With PBEsol ΔSCF, scaled to measurement, we obtain for Ba5Si8O21 (C2/c) an estimated energy of Ce³⁺'s lowest 4f-5d absorption of 3.96 eV.
Calculations on BaGa2B2O7 (Cmcm) with PBEsol ΔSCF, scaled to measurement yield an estimated energy of Ce³⁺'s lowest 4f-5d absorption of 4.28 eV.
Calculations on strontianite (strontium carbonate) (Pnma) with PBEsol ΔSCF, scaled to measurement yield an estimated energy of Ce³⁺'s lowest 4f-5d absorption of 3.67 eV.
Calculations on NaCaAl(PO4)(OH)F2 (P21/m) with r2SCAN+U ΔSCF, scaled to measurement yield an estimated energy of Ce³⁺'s lowest 4f-5d absorption of 3.97 eV.